Calculated properties

formula & space group & case & functional & calculated band gap [eV] & experiment \\
\hline
NaAlAsH & P63mc & under uniaxial strain of +2% in the [11-20] direction, other dimensions fixed & GW (G0W0@r2SCAN) & 3.0 & - \\
BeZnCd2S4 & P-42m & - & DFT-r2SCAN & 2.4 & - \\
InAl3Ga3P4Sb3 & Cm & -1.5% biaxial strain in the (001) plane & DSH & 0.9 & - \\
LaLuO3 & P63/mmc & lattice parameters set to LaScO3 values & DFT-HSE06 & 4.8 & LaLuO3 (Pnma): optical gap = 5.6 eV (at an unstated temperature, on a single crystal) \\
Sc3Te2Se & P-3m1 & under uniaxial strain of -4.5% in the [0001] direction, other dimensions fixed & sX-LDA & 0.0 & - \\
Sr4ZnCdP2As2 & Pm & - & DFT-HSE06 & 1.0 & - \\
Ba2YTaO6 & C2/m & lattice parameters set to Ba2LaTaO6 values & DFT-HSE06 & 4.8 & unstrained Ba2YTaO6 (Fm-3m): band gap = 4.6 eV (powder, diffuse reflectance) \\
Ba2Nb2O7 & C2/m & -1.5% uniaxial strain along [010] & DFT-HSE06 & 5.8 & - \\